Simulation summary

YRh2Zn3 [P6/mmm, hexagonal], Li(Zn), substituted fraction x = 1/18
functional: DFT-PBEsol
density of states within about 0.4 eV of the Fermi level: 0.654 states/eV per atom

Nb2CrFe2Ru [C2/m, monoclinic]
functional: PBEsol+SOC
magnetic moment: 0.17 μB per atom

Nb3MoRu [C2/c, monoclinic], vanadium-on-molybdenum substitution, substituted fraction x = 1/6
functional: DFT-PBEsol
density of states within about 0.4 eV of the Fermi level: 0.532 states/eV per atom

Co5Ni2Al5 [C2, monoclinic], Co(Al)[0] (next to 8 Al, 2 Co and 2 Ni), simulation box of 36 atoms
functional: DFT-PBEsol
mean outward shift of the defect site's first shell of neighbours: -0.033 Å
largest shift of a host atom: 0.114 Å

TiSn2Pt2Se10 [P3m1, trigonal]
functional: HISS
calculated gap between filled and empty levels: 0.178 eV

Pt2AgS4 [I41/amd, tetragonal], Cl(S), substituted fraction x = 1/16
functional: r²SCAN+rVV10+SOC
density of states within about 0.4 eV of the Fermi level: 0.278 states/eV per atom

InVO4 [Pnc2, orthorhombic], Vac(V)[0], supercell size: 24 atoms, reference: pure elements
functional: DFT-r2SCAN
formation energy: 15.63 eV

Rb2ZnTe2 [Ibam, orthorhombic], P(Te), substituted fraction x = 1/12
functional: PET-OMat-S+D3(BJ) (machine-learned potential)
substitution energy: 1.91 eV

AgGaP2S6 [C2, monoclinic], 2D slab, 2-layer slab
functional: HSE06+D3
mean distance to the nearest neighbour: 2.137 Å
height between the outermost atoms: 9.921 Å
mean spacing of the layers: 6.635 Å

orthorhombic Cd2SnO4, rhenium on the tin site, on 1 of 4 sublattice sites
functional: TPSSh
remark: doubtful: the moment doesn't fit the electron count, so bands are partly filled on this k-mesh
calculated widest gap near the Fermi level: 0.661 eV
calculated gap between filled and empty levels: 0.000 eV
net spin moment of the cell: 2.5 μB
largest spin moment on one atom: 2.114 μB

SrRu4Sb12 [Im-3, cubic], As(Sb), substituted fraction x = 1/24
functional: BEEF-vdW
remark: doubtful: it includes the strain energy of another functional's geometry
substitution energy: 0.05 eV

Sc8CS4 [R-3m, rhombohedral]
functional: DFT (LDA)
remark: doubtful: it includes the strain energy of another functional's geometry
formation energy: -1.44 eV per atom

LiNb3O8 [P21/m, monoclinic], Zn(Li), substituted fraction x = 1/4
functional: DFT-r2SCAN
lattice constant a: 3.817 Å
lattice constant b: 8.832 Å
lattice constant c: 10.48 Å
mean distance from the doped site to its 3 nearest neighbours: 1.861 Å
change in volume per atom: 0.135 %

Sc3Zr [P-6m2], Hf substituting for Zr, 1 in 9
functional: DFT (LDA)
remark: doubtful: it includes the strain energy of another functional's geometry
substitution energy: 0.04 eV

MgAgCl3 [P-31m], (10-10) surface, 22.7 Å film
functional: DFT-PBEsol
electron affinity: 4.05 eV

HgZnSe2 [I-42d], (110) surface, 8.3 Å film
functional: N12-SX
electron affinity: 3.94 eV

NaTeAsO5 [P-1, triclinic]
functional: MACE-MPA-0 (machine-learned potential)
elastic Debye temperature: 296.6 K

Ba2Na2SeSF2 [Imma]
functional: vdW-DF2
remark: doubtful: it includes the strain energy of another functional's geometry
energy of mixing from BaNaSeF and BaNaSF in the P4/nmm structure: 3.332 meV/atom

Y3Co2Sn3 [C2/m], (010) surface, 10.8 Å film
functional: HSE12s
work function: 4.32 eV

Ti4C2AsSe [P-6m2, hexagonal], V(Ti)[0] (site 1 of 2), supercell size: 32 atoms, reference: pure elements
functional: PET-OMAD-S (machine-learned potential)
formation energy: 4.38 eV

CdZn3O4 [Pm, monoclinic], V(Cd)[0] (site 1 of 2), supercell size: 32 atoms, reference: pure elements
functional: DFT-r2SCAN
formation energy: 5.07 eV

PdAu4SnAs2 [Immm, orthorhombic]
functional: DFT-PBEsol
mean distance from Pd to its 9 nearest neighbours: 2.851 Å

(0001) BiAs3 surface [R-3m, rhombohedral], slab thickness = 3.7 Å
functional: WC
remark: doubtful: it includes the strain energy of another functional's geometry
surface energy: 0.23 J/m²

Hg2SeTe [P3m1, trigonal], Br(Te) (site 1 of 3), substituted fraction x = 1/9
functional: DFT-PBEsol
calculated gap between filled and empty levels: 0.000 eV

Mn2CoAl [F-43m], Li substituting for Mn (next to 4 Co and 4 Mn), 1 in 16
functional: vdW-DF-cx
remark: doubtful: it includes the strain energy of another functional's geometry
substitution energy: -0.28 eV

Cu2GaAsSe4 [I-42m]
functional: PET-OMat-S (machine-learned potential)
remark: doubtful: the cell is unstable against strain in DFT
shear modulus (Hill average): 6.05 GPa
Young's modulus (Hill average): 17.55 GPa
elastic constant C11: 78.58 GPa
elastic constant C12: 53.43 GPa
elastic constant C13: 49.28 GPa
elastic constant C33: 65.90 GPa

(11-20) La2IrAg surface [R-3m, rhombohedral], slab thickness = 4.2 Å
functional: DFT-HSE06
density of states within about 0.2 eV of the Fermi level: 0.496 states/eV per atom

(10-11) Y4Pd2Ag surface [R-3m, rhombohedral], slab thickness = 8.4 Å
functional: HISS
work function: 2.84 eV

LaFeCoB2 [I-4m2], neutral Fe-on-Co antisite, 25-atom cell, from the pure elements
functional: PET-OMat-S (machine-learned potential)
formation energy: 0.36 eV

AgAlSe2 [P42/m, tetragonal]
functional: vdW-DF3-opt2
calculated smallest direct gap: 2.691 eV
measured: AgAlSe2 (I-42d): band gap = 2.7 eV (powder, diffuse reflectance)

Rb2Ba3Cu2Sb2S10 [P-1, triclinic], As(S) (next to 1 Sb), substituted fraction x = 1/20
functional: DFT-PBEsol
remark: doubtful
substitution energy: 2.45 eV

YPtAl [Pnma]
functional: DFT-r2SCAN
volume: 19.6 Å³ per atom